Simulation summary

We ran r2SCANh on a sheet of B6P5N and found that its ionization potential is 5.51 eV. When an ultrathin sheet of 3R-MoSSe (2 layers) is calculated with PBE+D3(BJ) (remark: doubtful), the ionization potential is 5.75 eV. We ran DFT (PBE) on the (11-20) face of CuPt-ordered In0.5Al0.5P [R3m, No. 160] (16.2 Å film) and found that its ionization potential is 5.37 eV. We ran r2SCAN meta-GGA on the (010) face of Pb3Cd2Se5 [C2/m, No. 12] (12.0 Å film) and found that its ionization potential is 4.80 eV. We ran DFT (PBE) on the (010) face of SiO2 [Pna21, No. 33] (7.0 Å film) and found that its ionization potential is 7.99 eV. When SiO2 (amorphous) is measured, the ionisation energy is 9.4 eV. We ran optB88-vdW on an ultrathin sheet of PbSnO2Cl2 [Pc, No. 7] (1 layer) and found that its ionization potential is 7.14 eV. When an ultrathin sheet of O1-NiO2 (4 layers) is calculated with DFT-LDA, the ionization potential is 8.34 eV. We ran DFT-LDA on the (11-20) face of ordered In0.2Ga0.4Al0.4As [R3m, No. 160] (4.1 Å film) and found that its ionization potential is 5.42 eV. We ran HSE06@PBE on the (001) face of rutile HfO2 [P42/mnm, No. 136] (6.4 Å film) and found that its ionization potential is 7.69 eV. When the (001) surface of Si [C2/m] (17.4 Å film, hydrogen-capped) is calculated with HSE06 hybrid DFT, the ionization potential is 5.21 eV. When the (110) surface of ScAlN2 [P4/mmm] (6.5 Å film) is calculated with DFT (PBEsol), the ionization potential is 3.69 eV. When the (001) face of rock-salt MgS (12.9 Å film) is calculated with r2SCAN meta-GGA, the ionization potential is 5.75 eV. When an ultrathin sheet of BN [P-6m2, No. 187] (4 layers) is calculated with revPBE (remark: doubtful), the ionization potential is 5.76 eV. We ran HSE06@PBE on the (11-20) face of ordered AlP0.5As0.5 [R3m, No. 160] (3.9 Å film) and found that its ionization potential is 6.28 eV. When an ultrathin sheet of ordered SnSe0.5S1.5 [P-3m1, No. 164] (2 layers) is calculated with r2SCAN+rVV10, the ionization potential is 6.75 eV. When the (11-20) face of ordered GaP0.5As0.5 [P3m1, No. 156] (3.9 Å film) is calculated with revPBE, the ionization potential is 5.58 eV. We ran DFT (PBE) on the (10-10) face of ZnO (11.4 Å film) and found that its ionization potential is 5.82 eV. In the lab, it shows an ionisation energy of 8 eV ((10-10) face). When the (0001) face of SnO2 [P3221, No. 154] (10.4 Å film) is calculated with r2SCAN meta-GGA, the ionization potential is 7.67 eV. As measured, SnO2 (P42/mnm) has an ionisation energy of 8.6 eV. We ran optB88-vdW on an ultrathin sheet of 1T-PtSe2 [P-3m1, No. 164] (1 layer) and found that its ionization potential is 5.83 eV. We ran HSE06@PBE on a sheet of Bi2Te3 [R-3m] (2 layers) and found that its ionization potential is 5.06 eV. Experiment gives Bi2Te3 (R-3m) an ionisation energy of 5.3 eV (photoemission threshold). We ran DFT (PBE) on the (100) face of AgCuS [Cmcm, No. 63] (7.8 Å film) and found that its ionization potential is 5.49 eV. When an ultrathin sheet of ordered In0.5Ga0.5Se0.5Te0.5 [Cm, No. 8] (1 layer) is calculated with rev-vdW-DF2 (remark: doubtful), the ionization potential is 5.52 eV. When the (11-20) face of K4BePAs [R3m, No. 160] (11.3 Å film) is calculated with DFT (PBE), the ionization potential is 2.67 eV. We ran HSE06@PBE on an ultrathin sheet of ordered SnPtS3.5Se0.5 [Cm, No. 8] (2 layers) (remark: doubtful) and found that its ionization potential is 6.88 eV. We ran rev-vdW-DF2 on an ultrathin sheet of GaSe [P-6m2, No. 187] (1 layer) and found that its ionization potential is 6.01 eV. When GaSe (P-6m2) is measured, the ionisation energy is 5.4 eV (ultraviolet photoemission in ultrahigh vacuum). We ran HSE06@PBE on the (11-20) face of Rb2PtC2 [P-3m1, No. 164] (8.2 Å film) and found that its ionization potential is 3.06 eV. When the (100) surface of SnGeO4 [Cmmm] (12.9 Å film) is calculated with HSE06 hybrid DFT, the ionization potential is 9.10 eV. When the (010) surface of LaYSc2O6 [Cm] (3.5 Å film) is calculated with TPSS, the ionization potential is 5.17 eV. We ran DFT (PBEsol) on the (11-20) face of ordered InAs0.8Sb0.2 [R3m, No. 160] (4.4 Å film) and found that its ionization potential is 5.05 eV. When the (11-20) face of CaBe2CS [P3m1, No. 156] (6.9 Å film) is calculated with DFT (PBEsol), the ionization potential is 3.54 eV. When the (11-20) face of Ga3P2As [P3m1, No. 156] (3.9 Å film) is calculated with HSE06@PBE, the ionization potential is 5.87 eV. We ran DFT (PBE) on the (100) face of β-Ga2O3 (12.1 Å film) and found that its ionization potential is 7.03 eV.